DFT results

PET-OMat-S (machine-learned potential) run on Fe5Al3 in Im-3m, cubic, biaxially strained by +1% in the (001) plane finished: volume = 11.7 A^3/atom
DFT-PBEsol run on AgHgSI in Pmma, orthorhombic, biaxially strained by +0.8% in the (001) plane (remark: doubtful: it relaxed to a cell whose proportions differ from the given one's by over 8%) finished: volume = 28.3 A^3/atom [experiment: unstrained AgHgSI (Pmma): volume = 29.06 Å³/atom (diffraction)]
PET-OMat-S (machine-learned potential) run on ordered Ga0.5Al0.5Ni in Fm-3m, cubic finished: formation energy from the elements = -0.51 eV/atom
PBEsol+U run on Pb2SnTiO6 in Fm-3m, cubic finished: calculated energy band gap = 2.54 eV
DFT-PBEsol run on CuAl3In2Se8 in P-4, tetragonal finished: calculated energy band gap = 0.58 eV
LAK run on Sn2CSi5 in Cmm2, orthorhombic finished: calculated energy band gap = 0.00 eV
OFR2 run on NbWTa2Te8 in Pmm2 finished: electronic density of states near the Fermi level (within about 0.4 eV) = 0.603 states/eV per atom
DFT-HSE06 run on MgCdS2 in P3m1, on the lattice of MgZnS2 finished: average nearest-neighbour interatomic distance = 2.380 angstrom, average nearest-neighbor distance at the 4-coordinate Cd site = 2.443 angstrom
DFT-r2SCAN run on IrCuMgGa in I-4m2, tetragonal finished: formation energy from the elements = -0.34 eV/atom
DFT (LDA) run on Pb2GeTe4 in P21/m (remark: doubtful: it includes the strain energy of another functional's geometry) finished: formation energy from the elements = -0.08 eV/atom
DFT (LDA) run on Ti6IrCu in I4/mmm finished: electronic density of states near the Fermi level (within about 0.2 eV) = 1.004 states/eV per atom
DFT-HSE06 run on BaAu2GeS2Se2 in P21212, on the lattice of SrAu2GeS2Se2 finished: calculated direct band gap = 1.837 eV
DFT-PBEsol run on UV2 in Fd-3m, cubic finished: lowest optical-branch frequency at the BZ center (negative for an imaginary mode) = 96.59 cm^-1
rigid-ion Morse (force field) run on ordered Mg2Si0.5Ge0.5O4 in F-43m, cubic, biaxially strained by -1.5% in the (001) plane finished: volume = 9.9 A^3/atom
DFT-r2SCAN run on TiVGe2 in Pmm2, orthorhombic, biaxially strained by -3% in the (100) plane finished: electronic density of states near the Fermi level (within about 0.2 eV) = 0.723 states/eV per atom, mean Fermi velocity ⟨v_F⟩ = 3.393 10⁵ m/s, ΔE vs. the undeformed cell = 11.37 meV per atom, average in-plane stress (σ_xx + σ_yy)/2 (tensile > 0) = -2.387 GPa
PET-OMat-S (machine-learned potential) run on Ge3STe2 in Cm, monoclinic finished: volume = 26.2 A^3/atom
BLYP run on CoPt4Ge3 in I4/mmm, tetragonal, at the lattice parameters of CoPt4Cu3 finished: electronic density of states near the Fermi level (within about 0.4 eV) = 0.730 states/eV per atom, highest spin magnetic moment among all atomic sites = 0.977 μB
r²SCAN+SOC run on Fe3Al2Si in P-3m1, trigonal finished: electronic density of states near the Fermi level (within about 0.2 eV) = 0.965 states/eV per atom, highest spin magnetic moment among all atomic sites = 0.112 μB, max. abs. orbital moment on a single atom = 0.006 μB
DFT (LDA) run on Ti4SnC2Se in P-6m2, at 20 GPa finished: calculated energy band gap = 0.00 eV
OFR2 run on ZrMg2Ga in I4/mmm, tetragonal finished: volume = 20.0 A^3/atom
DFT-PBEsol run on ZrMnPt2 in Pmmm, orthorhombic (remark: not the ground state) finished: formation energy from the elements = -0.71 eV/atom
DFT-r2SCAN run on ordered Sn0.5Si0.5Pb6 in R3m, rhombohedral finished: formation energy from the elements = 0.22 eV/atom
DFT-r2SCAN run on Cs3RbLi2BiAs in P3m1, trigonal finished: orientationally averaged effective hole mass (harmonic average) = 0.474 m0
DFT-r2SCAN run on Hg3Mg3SSe5 in P3m1, trigonal finished: volume = 27.4 A^3/atom